GaAl3PAs3 (Amm2)
functional: rSCAN
remark: doubtful: it includes the strain energy of another functional's geometry
formation energy: -0.62 eV/atom

ilmenite-type LiTaO3 (R-3)
functional: DFT-r2SCAN
formation energy: -2.89 eV/atom
experimental value: LiTaO3 (rhombohedral, R3c): formation enthalpy -1416 kJ/mol (powder, 298 K, oxide melt solution calorimetry with thermochemical cycle)

Ti2NbAl8 (Cm)
functional: PET-OMat-S (machine-learned potential)
formation energy: -0.35 eV/atom

rock-salt GeC (Fm-3m)
functional: PET-OMat-S (machine-learned potential)
formation energy: 1.20 eV/atom

MgNi2O4 (I4_1/a)
functional: DFT-r2SCAN
formation energy: -1.65 eV/atom

ZrPtS2Se2 (Pm), 2D form, 1L nanosheet
functional: r2SCAN+D3(BJ)
formation energy: -0.92 eV/atom

Rb2LiRhCl6 (P-3m1)
functional: BLYP
remark: doubtful: it includes the strain energy of another functional's geometry
formation energy: -1.47 eV/atom

BiInSe3 (R3m)
functional: PBEsol+D3(BJ)
remark: doubtful: it includes the strain energy of another functional's geometry
formation energy: -0.42 eV/atom

ZrCo6Si2Ge4 (P-6m2)
functional: PET-OMat-S (machine-learned potential)
formation energy: -0.43 eV/atom

InAlS2O (C2)
functional: WC
remark: doubtful: it includes the strain energy of another functional's geometry
formation energy: -1.32 eV/atom

HfSe (P-6m2)
functional: DFT (LDA)
remark: doubtful: it includes the strain energy of another functional's geometry
formation energy: -1.32 eV/atom

YScInN3 (I4mm)
functional: PET-MAD-S 1.6+D3(BJ) (machine-learned potential)
formation energy: -1.43 eV/atom

KLiTa2O6 (R3)
functional: DFT-PBEsol
formation energy: -2.72 eV/atom

LaY5Nb2O14 (C2/m)
functional: DFT (LDA)
formation energy: -3.75 eV/atom

HfTi5N6 (C2/m)
functional: MACE-MPA-0 (machine-learned potential)
formation energy: -1.78 eV/atom

TiMoWNiGe8 (Pm)
functional: LAK
remark: doubtful: it includes the strain energy of another functional's geometry
formation energy: 0.05 eV/atom